Simulation summary

Hf₈FeCoZn₂ intermetallic (#139); DFT-PBEsol; compression modulus 131 GPa
samarium platinum germanide SmPtGe (#63); DFT-HSE06; calculated E_g 0.00 eV
U2Ni3Al (P63/mmc); OFR2 (remark: doubtful: it includes the strain energy of another functional's geometry); E_form -0.32 eV atom⁻¹
SmSnO (P4/nmm); DFT-PBEsol; DOS near E_F (about ±0.2 eV) 3.038 states/eV per atom; electron spin polarization in an energy window around E_F 87.39 %; maximum local spin moment 5.099 Bohr magnetons
manganese(II) oxide (MnO) (#8), at 4 GPa; rigid-ion Morse (force field) (remark: doubtful: it relaxed to a cell whose proportions differ from the given one's by over 8%); atomic volume 13.4 Å^3/atom; vs lab value: MnO (Fm-3m) at ambient pressure: volume = 10.97 Å³/atom (diffraction)
Cu₂CdGeS₂Te₂ (#42), +1.5% uniaxial strain along [001], other dimensions held; DFT-PBEsol; energy difference ΔE with respect to the unstrained lattice 1.175 meV atom⁻¹; uniaxial stress (tension positive) 1.183 GPa
sodium thallium zinc phosphide NaTlZn₂P₂ (#164); DFT-HSE06; calculated direct band gap 1.975 eV
1T-hafnium disulfide; rev-vdW-DF2; lowest zone-center optical phonon frequency (negative if imaginary) 147.2 cm^-1
TiPtS₃Se (#6); DFT-PBEsol; calculated E_g 0.44 eV
TiIr₄Cu intermetallic (#216); DFT-r2SCAN; DOS near E_F (about ±0.2 eV) 1.137 states/eV per atom
Ga4Al4Te3SeS4 (P3m1), -1.5% uniaxial strain along [11-20]; HSE06+D3; mean transverse strain ε_trans 0.463 %
Cu2CoAl4 (P4/mmm); MS1; DOS near E_F (about ±0.2 eV) 0.403 states/eV per atom
YZrCo2 (P4/mmm); DFT-r2SCAN; elastic stiffness constant C11 202.6 GPa; elastic stiffness constant C12 55.19 GPa; elastic stiffness constant C13 53.66 GPa; elastic stiffness constant C33 202.7 GPa; elastic stiffness constant C44 53.03 GPa; Poisson's ratio (Voigt–Reuss–Hill average) 0.250
MgAl2GeN4 (I-42m); mBJ; conduction-band effective mass 0.34 m_e
Pb₄CdSeTe₄ (#139); DFT-HSE06; calculated E_g 0.87 eV
AgCuGa₂Te₃Se (#7); r²SCAN+SOC (remark: doubtful: it includes the strain energy of another functional's geometry); energy per atom referenced to the P1-ordered phase with 67% unlike pairs 29.60 meV atom⁻¹
dimolybdenum nitride (Mo₂N) (#162); RPA@r²SCAN; E_form -0.26 eV atom⁻¹; vs lab value: Mo2N (phase not stated): formation enthalpy = -19.5 kcal/mol (298.15 K, combustion calorimetry)
wurtzite zinc selenide (#186), +3% uniaxial strain along [11-20]; PET-MAD-S 1.6 (machine-learned potential); energy difference ΔE with respect to the unstrained lattice 4.741 meV atom⁻¹; uniaxial stress (tension positive) 2.252 GPa
C10H8Br2Cl2N2Pd (P-1), at 0.5 GPa; vdW-DF-C09 (remark: doubtful); conduction-band effective mass 7.09 m_e
Hf₂ReCo₃ intermetallic (#194); PET-OMat-S (machine-learned potential); lowest zone-center optical phonon frequency (negative if imaginary) 59.80 cm^-1
HfZr3VO10 (R3m); DFT-r2SCAN; atomic volume 10.5 Å^3/atom
PtGa intermetallic (#166); r²SCAN+rVV10; E_form -0.55 eV atom⁻¹; vs lab value: PtGa (P213): formation enthalpy = -114.6 kJ/mol, or -0.5939 eV/atom (298 K, direct synthesis calorimetry)
MgGaF5 (C2/c), -1.2% biaxial strain in the (100) plane; evGW0@r²SCAN; calculated E_g 10.66 eV
PbHfO3 (Amm2), on the lattice of PbTiO3; DFT-r2SCAN; calculated E_g 3.07 eV; vs lab value: unstrained PbHfO3 (perovskite, Pbam): band gap = 3.4 eV (optical measurement)
Ta₂OsIr₂NiZn₂ (#115); PET-OMat-S (machine-learned potential) (remark: doubtful: it relaxed to a cell whose proportions differ from the given one's by over 8%); Hill shear modulus 75.13 GPa; Hill-averaged Young's modulus 203.1 GPa; elastic stiffness constant C11 363.5 GPa; elastic stiffness constant C12 124.6 GPa; elastic stiffness constant C13 199.2 GPa; elastic stiffness constant C33 282.2 GPa
CoZn6Pd (P4/mmm); DFT-r2SCAN; DOS near E_F (about ±0.2 eV) 0.477 states/eV per atom
MnPdNi₆ intermetallic (#187); optB88-vdW; net spin moment 0.92 μB/atom
hafnium zirconium nickel silicide Hf₂ZrNi₄Si₄ (#71); DFT-PBEsol; E_form -0.95 eV atom⁻¹
MnFeCo₄Ga₂ intermetallic (#123); DFT-HSE06; DOS near E_F (about ±0.2 eV) 0.531 states/eV per atom; electron spin polarization in an energy window around E_F -58.25 %; maximum local spin moment 3.568 Bohr magnetons
W₆NiGa intermetallic (#200), +1.2% biaxial strain in the (110) plane; DFT-r2SCAN; atomic volume 15.2 Å^3/atom
Mo₁₆AgAu intermetallic (#12); PET-MAD-S 1.6 (machine-learned potential) (remark: without LO-TO splitting); highest phonon wavenumber at q = 0 (without LO–TO splitting) 267 cm^-1
Co₂Pt₄Ni₃ intermetallic (#12); PBEsol+DMFT; largest long-lived d-shell local moment in the paramagnetic state 1.427 Bohr magnetons; largest unscreened (instantaneous) d-shell local moment 1.845 Bohr magnetons; quasiparticle mass enhancement factor m*/m_b 2.640